{"compound": "AuCs₂I₆Sb", "space_group": "P4/mmm, #123", "method": "r²SCAN", "lattice constant a [Å]": 5.914, "unit-cell parameter c [Å]": 12.42, "calculated density [g/cm^3]": 5.146, "average distance from each atom to its closest neighbor [Å]": 3.187}
{"compound": "Sr2PbTiO6", "space_group": "P4/mmm", "method": "AM05", "remark": "doubtful", "direction-averaged optical dielectric constant": 5.845, "direction-averaged n(0)": 2.417}
{"compound": "Hg₂PdZn", "space_group": "Pmm2, #25", "system": "biaxial ε_∥ = -3%, (001) plane", "method": "GGA-PBEsol", "remark": "doubtful", "total energy per atom referenced to zero strain [meV/atom]": 13.42}
{"compound": "LiAg2Ge", "space_group": "Fm-3m", "method": "r²SCAN", "volume per atom [Å³/atom]": 16.2, "experiment": "volume 15.82 Å³/atom (diffraction)"}
{"compound": "Cd2Zn2S3Se", "space_group": "P3m1", "system": "+1.5% biaxial strain in the (0001) plane", "method": "Stillinger-Weber (force field)", "remark": "without LO-TO splitting", "highest Γ-point phonon frequency [cm-1]": 440}
{"compound": "In6N5P", "space_group": "P3m1", "method": "r²SCAN", "volume per atom [Å³/atom]": 17.1}
{"compound": "delta′-niobium nitride", "space_group": "P6₃/mmc, #194", "method": "LDA", "remark": "doubtful: it includes the strain energy of another functional's geometry", "total energy with respect to the NaCl-type structure [meV/atom]": -175.1}
{"compound": "Pb3ZrTi2O9", "space_group": "Pmm2", "system": "+2% biaxial strain in the (001) plane", "method": "r²SCAN", "lattice constant a [Å]": 4.059, "b-axis length [Å]": 12.07, "unit-cell parameter c [Å]": 4.181, "calculated density [g/cm^3]": 7.723, "average distance from each atom to its closest neighbor [Å]": 2.036, "d_min(Ti–first shell) [Å]": 1.766}
{"compound": "spinel CdCr2Se4", "space_group": "Fd-3m", "method": "LDA", "remark": "doubtful: the gap is so narrow that the bands may be inverted", "hole effective mass m_h* harmonically averaged over directions [m0]": 1.845}
{"compound": "GeHfO₈Si₂", "space_group": "Pm, #6", "system": "biaxial ε_∥ = -1.5%, (010) plane", "method": "GGA-PBEsol", "volume per atom [Å³/atom]": 9.2}
{"compound": "lithium niobate-type FeO₃Ti", "system": "under uniaxial strain of +1.6% in the [0001] direction", "method": "GGA-PBE", "volume per atom [Å³/atom]": 10.5, "experiment": "unstrained FeO3Ti (R-3): volume 10.53 Å³/atom (diffraction)"}
{"compound": "Ti4CN3", "space_group": "Pm-3m", "method": "GGA-PBE", "ν_H": 0.199, "polycrystalline longitudinal sound velocity [km/s]": 10.19, "polycrystalline transverse sound velocity [km/s]": 6.241, "Θ_D (elastic) [K]": 961.1}
{"compound": "Al₃CoNi₂", "space_group": "P4/mmm, #123", "system": "biaxial ε_∥ = +1%, (001) plane", "method": "LDA", "average DOS within approximately ±0.4 eV of the Fermi level [states/eV per atom]": 0.490, "spin polarization ratio near the Fermi energy [%]": 2.20, "maximum atom-resolved spin moment [Bohr magnetons]": 0.175, "total energy per atom referenced to zero strain [meV/atom]": 1.417, "avg. in-plane stress (+ = tension) [GPa]": 1.849}
{"compound": "GdGaO₃ (gadolinium orthogallate)", "space_group": "R3c, #161", "method": "SevenNet-0 (machine-learned potential)", "remark": "without LO-TO splitting", "highest Γ-point phonon frequency [cm-1]": 646}
{"compound": "C₅GeSi₄", "space_group": "I4̄, #82", "system": "fixed SnSi₄C₅ cell", "method": "GGA-PBEsol", "low-frequency dielectric constant": 10.9}
{"compound": "Pt2CoNiSi4", "space_group": "Pm", "system": "on the lattice of Pt2PdNiSi4", "method": "LDA", "electronic DOS g(E_F) [states/eV per atom]": 0.319}